DFT results

compound & symmetry & case & method & remark & ionization potential (IP) [eV] & expt. \\
\hline
In2SnO5 & Cmcm & (001) surface, 10.5 Å film & HSE12 & - & 7.96 & - \\
2H-tungsten disulfide & P6$_3$/mmc, No. 194 & atomically thin sheet, 2-layer & HSE06@PBE & - & 5.52 & WS2 (R3m): ionisation energy 5.74 eV (film, 1 layer) \\
SrSeO$_3$ (strontium selenite) & Pnma, No. 62 & (100)-oriented surface, slab thickness = 6.2 Å & HSE06 & - & 6.55 & - \\
Bi$_2$Sb$_2$STe$_5$ & - & atomically thin sheet & HSE06@PBE & - & 5.30 & - \\
KCoCl$_3$ & P6$_3$/mmc, No. 194 & (10$\bar{1}$0)-oriented surface, slab thickness = 5.9 Å & HSE06 & - & 6.70 & - \\
Ba$_4$TeI$_4$ & C2/m, No. 12 & (110)-oriented surface, slab thickness = 9.2 Å & PBEsol & - & 2.64 & - \\
In$_3$Ga$_2$As$_3$Sb$_2$ & Imm2, No. 44 & (100)-oriented surface, slab thickness = 4.3 Å & r²SCAN & - & 4.91 & - \\
Ga4TeSeS2 & - & Sb on the Se site (Sb(Se)) in a sheet, 1 out of 4 & r²SCAN & doubtful & 5.60 & - \\